Computed values

- half-Heusler LiZnAs [F-43m]: r2SCAN meta-GGA calculated band gap 1.22 eV [expt.: band gap 1.5 eV (direct)]
- ScV7O19 [R-3, no. 148]: DD-r2SCANH calculated band gap 6.24 eV
- CaFe4(AsO4)2(SO4)4 [P1, no. 1]: HSE06 hybrid DFT calculated band gap 3.51 eV
- Pb2Sc8N7 [P63/mmc, no. 194]: r2SCAN+rVV10 calculated band gap 0.00 eV
- CuZn2AlS4 [Pmn21, no. 31]: HSE06 hybrid DFT calculated band gap 3.22 eV
- ZnSiO2(OH)2 [C2, no. 5]: HSE06 hybrid DFT calculated band gap 5.52 eV
- Mg8Te7S [P-43m]: HSEsol calculated band gap 3.01 eV
- SiC [Pnma, no. 62]: DD-r2SCANH calculated band gap 3.64 eV [expt.: SiC (4H polytype, P63mc): band gap 3.26 eV]
- wurtzite MgTe [P63mc, no. 186]: HSE06 hybrid DFT calculated band gap 3.37 eV [expt.: band gap 3.49 eV (β, wurtzite, direct)]
- Cu4TiS4 [P-43m, no. 215]: HSE06 hybrid DFT calculated band gap 2.47 eV
- KHf2V3O12 [R-3c]: HSE06 hybrid DFT calculated band gap 4.48 eV
- CdSe3I2 [P-1, no. 2]: r2SCANh calculated band gap 2.67 eV